Calculated properties

Ta-Ru-Rh-Ga compound TaRuRhGa [I$\bar{4}$m2], Ge replacing Ga, 1 out of 8 / r2SCAN+SOC / average DOS within approximately ±0.4 eV of the Fermi level: 0.305 states/eV per atom
ordered MoS$_{0.6}$Se$_{1.4}$ [Cm], two-dimensional structure, 2L / MS0 (remark: doubtful) / electron affinity χ: 4.2 eV
Mg-La-Zn compound Mg$_4$LaZn$_8$ [C2/m], neutral Zn-on-Mg antisite defect (site 1 of 2), 26-atom supercell, referenced to the pure elements / vdW-DF (remark: doubtful: it includes the strain energy of another functional's geometry) / defect formation enthalpy ΔH$_f$: 0.0 eV
KRhSe$_2$ (potassium rhodium selenide) [P$\bar{3}$m1], (11$\bar{2}$0) face, film 9.6 angstroms in thickness / LDA / electron affinity χ: 3.7 eV
Au4InSnSb2 [I4/mmm] / HSE06 / calculated band gap: 0.0 eV
Pd-Ni-In compound PdNiIn$_2$ [Fm$\bar{3}$m], (110) face, film 4.5 angstroms in thickness / PBEsol / average DOS within approximately ±0.2 eV of the Fermi level: 0.755 states/eV per atom
PdNiGe (palladium nickel germanide) [P4/nmm] / SevenNet-l3i5 (machine-learned potential) / mean atomic volume: 14 Å³ per atom
Sc-Pd-Al compound Sc$_5$Pd$_4$Al [P4/mmm], (101) face, film 9.7 angstroms in thickness / WC / average DOS within approximately ±0.2 eV of the Fermi level: 0.800 states/eV per atom
AcFBrI, Cl substituting for F in a sheet, 1 in 9 / r2SCAN+rVV10 (remark: doubtful: it includes the strain energy of another functional's geometry) / substitution energy: 3.2 eV
Ag3SiF7 [Cm], Ga substituting for Si, 1 in 4 / PBEsol / substitution energy: 4.1 eV
baddeleyite-type titanium dioxide / WC / calculated minimum direct band gap: 2.275 eV; vs expt.: TiO2 (anatase, I41/amd): smallest direct gap 3.98 eV (experiment quoted from earlier work)
Co3Pt4Ni [I4/mmm] / PBEsol / stiffness matrix element C13: 191.5 GPa / stiffness matrix element C33: 346.4 GPa / stiffness matrix element C44: 148.0 GPa / largest local spin magnetic moment μ$_{spin}$: 1.903 μ_B / Poisson's ratio (Hill): 0.293 / isotropic aggregate V$_P$: 5.034 km s⁻¹
In5N2PAs2 [R3m] / r²SCAN / mean atomic volume: 22 Å³ per atom
Rh$_4$Zn$_3$Sb (rhodium zinc antimonide) [I4/mmm], Si replacing Sb, 1 out of 4 / PBEsol / substitution energy: -1.2 eV
ZnGaAlO$_4$ (zinc gallium aluminum oxide) [Imma] / HSE06 / calculated band gap: 5.0 eV
Hf$_2$NiSi$_2$ (hafnium nickel silicide) [C2/m], neutral vacancy on the Hf sublattice (8-fold site), cell size N$_{atoms}$ = 30 / HSEsol (remark: doubtful: the average over energy may be far from the value at the Fermi level itself, and can even change the other way) / average DOS within approximately ±0.4 eV of the Fermi level: 0.342 states/eV per atom
Pb$_6$SSe$_2$Te$_3$ [P1] / PBEsol / length of lattice vector a: 4.414 Å / b-axis lattice constant: 7.628 Å / unit cell dimension c: 11.67 Å
Sc$_3$GeTe$_2$ [Fddd], (010) face, film 8.5 angstroms in thickness / HISS / average DOS within approximately ±0.2 eV of the Fermi level: 0.307 states/eV per atom
Li2PbGeSe4 [I-42m], (100) surface, 3.4 Å film / PBEsol / calculated band gap: 1.9 eV
MgCuP [F-43m] / LDA / birefringence (n$_e$ − n$_o$): 0.000
Cr$_2$Ag$_2$SbS$_6$ [C2/m], (010) face, film 16.1 angstroms in thickness / LDA / magnetization M: 0.5 μ_B/atom
Ir-Au-Zn compound Ir$_5$AuZn$_6$ [Immm] / LDA / average DOS within approximately ±0.4 eV of the Fermi level: 0.542 states/eV per atom
In5Sn2 [C2/m], neutral Sn vacancy, 28-atom cell, In-rich / HSE06 (remark: doubtful: it includes the strain energy of another functional's geometry) / defect formation enthalpy ΔH$_f$: 0.2 eV
AgHg2TlS4 [I-42m] / SCAN+rVV10 / enthalpy of formation: -0.2 eV/atom
Hf$_2$TiSnS$_8$ (hafnium titanium tin sulfide) [C2/m], two-dimensional structure, layer count 1 / rVV10 / m$_h$* (harmonic average over directions): 0.357 m0
high-pressure clinoenstatite (magnesium metasilicate) [C2/c], C replacing Si, 1 out of 8 / HSE06 / substitution energy: 6.1 eV
CaHgSn, (10-10) film, about 8 Å thick, with Cd for the outermost Hg / HISS+SOC / average DOS within approximately ±0.2 eV of the Fermi level: 0.492 states/eV per atom
Ti-Mo-Cu compound Ti$_6$MoCu [I4/mmm], neutral vacancy on the Cu sublattice, cell size N$_{atoms}$ = 32 / HSEsol / average DOS within approximately ±0.4 eV of the Fermi level: 0.929 states/eV per atom
ScGa3Al3N7 [Cm], Ge substituting for Al (site 2 of 3), 1 in 9 / r2SCAN+rVV10 / substitution energy: 4.3 eV
tetragonal rutile tin dioxide, (101) face, film 8.0 angstroms in thickness / LDA / electron affinity χ: 6.7 eV; vs expt.: SnO2 (P42/mnm): electron affinity 4.8 eV
La-Au-In compound LaAuIn$_5$ [P4/mmm], Cd replacing In (12-fold site), 1 out of 20 / r²SCAN / substitution energy: 0.1 eV
Mn-Ni compound MnNi$_3$ [I4/mmm] / PBEsol+DMFT / maximum dynamically screened moment of a d shell in the paramagnetic state: 3.294 μ_B / highest instantaneous on-site magnetic moment of the d electrons: 3.509 μ_B